Calculated properties

1. tetragonal CsN3 [I4/mcm]: r2SCAN static k value 5.7
2. thallium(I) sulfide [#157]: r2SCAN+rVV10 static k value 27.9
3. BaNd2PtO5 [#127]: r2SCAN static k value 24.1
4. lutetium tantalate [#4]: r2SCAN static k value 22.0 [lab value: LuTaO4 (M'-type fergusonite, P2/a, P2/c): static permittivity 16.2 (ceramic, 300 K, infrared reflectivity fit)]
5. sodium molybdate [#70]: r2SCAN static k value 7.5 [lab value: Na2MoO4 (α, Fd-3m): static permittivity 4.1 (ceramic, at 13.394 GHz, sintered at 660 °C)]
6. LaBrCl2 [#11]: r2SCAN+rVV10 static k value 9.0
7. Ac2BeO4 [P21/c]: r2SCAN static k value 35.5
8. TaO2(ClO2) [#4]: r2SCAN static k value 28.6
9. Ac2Ge3O9 [#197]: r2SCAN static k value 13.7
10. CsLa(SO4)2 [P21/c]: r2SCAN static k value 7.8
11. titanium oxyfluoride [#5]: r2SCAN static k value 58.4
12. Sr7H12Br2 [P-6]: r2SCAN static k value 9.5